Calculated properties

r2SCAN meta-GGA gives MgTaOs2 (No. 225) an electron-phonon resistivity at 300 K of 15.6 μΩ·cm. r²SCAN+rVV10 predicts that BiHfCl6 (No. 2) has a computed band-gap energy of 1.96 eV. r2SCAN meta-GGA predicts that Sr2ZrO4 (No. 61) has a computed smallest direct band-gap energy Eg,dir of 4.25 eV. r²SCAN+rVV10 predicts that PdPtAs4 (No. 14) has a spin polarization of the current (negative for minority spin) of 0.0 %, a Fermi velocity vF of 4.26 10⁵ m/s, an ωp,min over all directions of 0.89 eV, a ρ × λ of 274.2 10⁻¹⁶ Ω m², a ρ0λ along the optimal transport axis of 264.2 10⁻¹⁶ Ω m² and a ρ0λ along the worst transport axis of 293.7 10⁻¹⁶ Ω m². r2SCAN meta-GGA gives Ga2NbSbO8 (P2) a hole effective mass in the heaviest direction of 15.67 m_e, a VB1–VB2 splitting at the VBM of 0.12 eV, a smallest splitting between the lowest and next conduction bands near the conduction band minimum of 0.67 eV and a smallest energy separation to the next band among states near the valence band maximum of 0.00 eV. r²SCAN+rVV10 gives CsYTe2 (No. 156) an electron band mass of 0.56 m_e. HSE06 hybrid DFT gives CsSrAs (No. 129) a heat of formation of -0.90 eV/atom. r²SCAN+rVV10 gives POBr3 (R3m) an electric field gradient Vzz at the Br site of 67.01 10²¹ V/m², an asymmetry parameter of the electric field gradient at the bromine site of 0.08, a ⁷⁹Br NQR frequency of 250.4 MHz and a ⁷⁹Br nuclear quadrupole coupling constant of 500.2 MHz. r2SCAN meta-GGA predicts that SrHg2Ge2 (I4/mmm) has a total magnetic moment per atom of 0.00 μB/atom. DFT (PBEsol) predicts that Ti7C (No. 160) has a resistivity of a square wire of width 8 nm at 300 K of 62.2 μΩ·cm. r2SCAN meta-GGA predicts that ZnBe(CN2)2 (No. 21) has a total magnetic moment per atom of 0.00 μB/atom. DFT (PBEsol) gives β-lead monoxide (No. 57) an ε∞ of 6.95, a lowest zone-centre optical mode frequency of 55 cm⁻¹ and a highest optical phonon frequency for q → 0 including the nonanalytic term of 507 cm⁻¹. r2SCAN meta-GGA gives LiRhAl2 (Fm-3m) a spectral bandwidth of optical hyperbolicity of 0.00 eV, a C* value in CIELAB colour space of 28, a lightness in CIE L*a*b* colour space of 72, a color coordinate a* of 25, a color coordinate b* of 10 and a lowest plasma energy ħω_p over all polarisations of 7.35 eV. r2SCAN meta-GGA gives Y2CoIn8 (No. 123) an atomic volume of 22.9 Å³/atom. r2SCAN meta-GGA gives lithium cadmium vanadate (No. 82) a total magnetic moment per atom of 0.00 μB/atom. r²SCAN+rVV10 predicts that Nb5B8S2 (No. 164) has a density ρ of 6.15 g/cm³, a cohesive energy (E_coh) of 6.91 eV/atom and a density of states at the Fermi level of 0.22 per eV per atom. r²SCAN+rVV10 gives ZrBrCl (No. 160) a total magnetic moment per atom of 0.00 μB/atom. r2SCAN meta-GGA gives BiInSe (R-3m) a total magnetic moment per atom of 0.00 μB/atom. r2SCAN meta-GGA gives Co3RhGe4 (No. 146) a heat of formation of -0.11 eV/atom. r2SCAN meta-GGA gives Ca2Ga2O2Se3 (No. 164) a mean Se 3d5/2 core-level shift due to screening of 0.59 eV. r2SCAN meta-GGA gives Li2SiSeS4 (Pnma) a computed smallest direct band-gap energy Eg,dir of 1.98 eV. r2SCAN meta-GGA predicts that WMoN4 (P-6m2) has a total magnetic moment per atom of 0.00 μB/atom. r²SCAN+rVV10, averaged at 300 K predicts that delta-gallium(II) selenide (No. 186) has a mean hole effective mass mh* of 0.38 m_e. In experiments on GaSe (P63mc), the hole mass is 1.17 m_e (film, 3 layers, in the basal plane, room-temperature ARPES). HSE06 hybrid DFT predicts that KLaCdAs2 (Cmc21) has a computed smallest direct band-gap energy Eg,dir of 1.35 eV. r2SCAN meta-GGA predicts that nickel monoboride (No. 63) has an ωp,min over all directions of 4.30 eV, a max. eigenvalue of the ωp tensor of 5.72 eV, a root-mean-square band velocity at EF of 5.47 10⁵ m/s, a ρ × λ of 10.9 10⁻¹⁶ Ω m², a ρ0λ along the optimal transport axis of 8.7 10⁻¹⁶ Ω m² and a ρ0λ along the worst transport axis of 14.3 10⁻¹⁶ Ω m². r²SCAN+rVV10 gives caesium iodate (No. 217) a mean effective mass m* of the heavier charge carrier of 0.62 m_e and a ⟨m*⟩(heavier carrier)/⟨m*⟩(lighter carrier) of 1.02. r2SCAN meta-GGA gives LiNbTe2 (P-3m1) a spectral bandwidth of optical hyperbolicity of 0.00 eV, a C* value in CIELAB colour space of 4, a lightness in CIE L*a*b* colour space of 62, a color coordinate a* of 2, a color coordinate b* of 4 and a lowest plasma energy ħω_p over all polarisations of 1.37 eV. HSE06 hybrid DFT predicts that Zn14As2S17 (No. 8) has a computed band-gap energy of 2.77 eV. r²SCAN+rVV10 predicts that TmPtOS2Cl (No. 164) has a κ-weighted median phonon MFP (r2SCAN, BTE, 300 K) of 156.1 nm, an isotropic average of the lattice thermal conductivity tensor at 300 K without isotopic disorder (phonon Boltzmann equation, r2SCAN meta-GGA) of 42.96 W/m·K, a 4ph scattering rate Γ_4ph normalised by the total rate for heat-carrying modes at 300 K (BTE with r2SCAN force constants) of 5 %, a lattice thermal conductivity along the most conductive direction at 300 K (dispersion-corrected r2SCAN) of 62.7 W/m·K, an a-axis lattice thermal conductivity at 300 K (r2SCAN, phonon BTE) of 62.68 W/m·K and a b-axis lattice thermal conductivity at 300 K from the Boltzmann transport equation with r2SCAN of 62.68 W/m·K. HSE06 hybrid DFT gives RbLiMg2Te3 (No. 156) a computed band-gap energy of 2.51 eV. r2SCAN meta-GGA predicts that Li2TiO3 (Imm2) has an optical dielectric constant calculated with r2SCAN of 4.58. self-consistent phonons (a learned potential corrected by r²SCAN, on DFT's structure as the potential relaxed it when warm) predicts that BaCdPF (No. 129) has a SCPH lattice vibrational free energy at 300 K (r2SCAN-corrected machine-learned force field) of -30.0 meV atom⁻¹, a SCPH atomic volume at 300 K using an r2SCAN-corrected potential of 22.85 Å³/atom and an anharmonicity score σ^A at 300 K from SCPH using an r2SCAN-corrected MLIP of 0.27.